Simulation summary

* CaF2-type Al2Pt, +2% biaxial strain parallel to (001), zero out-of-plane strain: DFT-PBEsol lowest optical phonon frequency at Γ (imaginary shown as negative) 219.7 1/cm
* ZnTe in F-43m, +2.4% biaxial strain in the (001) plane, other dimensions held: DFT-PBEsol (remark: without LO-TO splitting) highest Γ-point phonon frequency 166 1/cm [measured: unstrained ZnTe (zinc blende, F-43m): highest zone-centre phonon = 177 cm⁻¹ (single crystal, 300 K, off-resonance Raman)]
* LaYIn2O6 (lanthanum yttrium indium oxide) in P3m1: DFT (LDA) (remark: doubtful: it includes the strain energy of another functional's geometry) ΔEf -2.75 eV atom⁻¹
* KScZr2O6 (potassium scandium zirconium oxide) in Pmm2: DFT-PBE volume per atom 14.5 Å³/atom
* HgZnS2 in P3m1: SevenNet-0 (machine-learned potential) (remark: without LO-TO splitting) highest Γ-point phonon frequency 290 1/cm
* PtHfSSe3, isolated sheet, in-plane εxx = εyy = +1%: HSE06@PBE (remark: doubtful) electron affinity 4.63 eV
* ordered Ge1.5Si1.5Sb4 in Pm: DFT-PBEsol (remark: doubtful) electronic DOS in a window of about ±0.4 eV centered on the Fermi energy 0.312 states/eV per atom
* PdAuSn4Sb4 in C222, +1.2% uniaxial strain along [010]: DFT-PBEsol distance from gold to the furthest atom in its first coordination sphere 2.910 Å, ⟨ε⊥⟩ -0.347 %